Crystal & Space group & Case & Functional & Remark & Result & experiment \\
\hline
TaVS5 & I4mm, #107 & pressure: 1 GPa & PBEsol & - & volume 30.5 Å³/atom & - \\
Ti3PdSi4 & Pm, #6 & ε_biax = +2% in the (001) plane, all other strains zero & PET-MAD-S 1.6 (machine-learned potential) & - & energy relative to the unstrained cell 11.48 meV/atom; mean in-plane stress, positive in tension 5.936 GPa & - \\
NiCrO4 & Cmcm, #63 & (001) biaxial strain, ε = +0.8% & LDA & - & lattice constant a 5.427 Å; lattice constant b 7.927 Å; lattice constant c 5.891 Å; density 4.579 g/cm³; mean distance to the nearest neighbour 1.695 Å; shortest distance from Ni to its first shell of neighbours 1.878 Å & NiCrO4 (Cmcm): a = 5.484, b = 8.22, c = 6.127 Å (diffraction, on the paper's own axes) \\
PbBPF10 & P-62m, #189 & - & PBE0@PBE & - & theoretical smallest direct gap 9.029 eV & - \\
Mo4S3Te5 & Cm & -2.4% uniaxial strain along [010] & r2SCAN+rVV10 & - & volume 22.8 Å³/atom & - \\
TiHfSe4 & Imma, #74 & - & SCAN & doubtful: it includes the strain energy of another functional's geometry & formation energy -1.35 eV/atom & - \\
La2RuScO6 & I4/m, #87 & in the La2RuAlO6 lattice & PBE & - & density of states within about 0.2 eV of the Fermi level 0.384 states/eV per atom; spin polarisation near the Fermi level -93.12 %; largest spin moment on one atom 0.795 μB & - \\
WMoO6 & P4/mmm, #123 & - & PBE & - & formation energy -1.98 eV/atom & - \\
B1 NaI & - & pressure: 1.5 GPa & HSE06@PBE & - & theoretical smallest direct gap 4.812 eV & NaI (Fm-3m) at ambient pressure: band gap 5.9 eV (300 K, Tl-activated scintillator) \\
Mg2SnGeO6 & R3, #146 & - & PBE & - & electron effective mass 0.30 m_e & - \\
HfSnGe2O8 & Cmmm, #65 & - & SevenNet-0 (machine-learned potential) & - & volume 11.2 Å³/atom & - \\
GeYSb3Te7 & P3m1, #156 & - & TPSS & doubtful: it includes the strain energy of another functional's geometry & formation energy -0.40 eV/atom & - \\
SnSi3 & P3m1, #156 & under +1.5% shear between [11-20] and [0001] & PET-OMAD-S (machine-learned potential) & - & energy relative to the unstrained cell 0.505 meV/atom; shear stress 0.454 GPa & - \\
trigonal Te & - & (0001) biaxial strain, ε = +0.5% & PBE & - & lattice constant a 4.538 Å; lattice constant c 5.937 Å; density 6.005 g/cm³; mean distance to the nearest neighbour 2.888 Å; shortest distance from Te to its first shell of neighbours 2.888 Å; longest distance from Te to its first shell of neighbours 2.888 Å & unstrained Te (A8, P3121): a = 4.45 Å (293 K); unstrained Te (hexagonal-rhombohedral, P3121): density 6.24 g/cm³ (293 K) \\
TaSi3C2Ge2 & P3m1, #156 & - & r2SCAN & doubtful: it includes the strain energy of another functional's geometry & formation energy 0.18 eV/atom & - \\
Ni9Pt2Mn & P4/mmm & - & r2SCAN & doubtful: it includes the strain energy of another functional's geometry & formation energy -0.12 eV/atom & - \\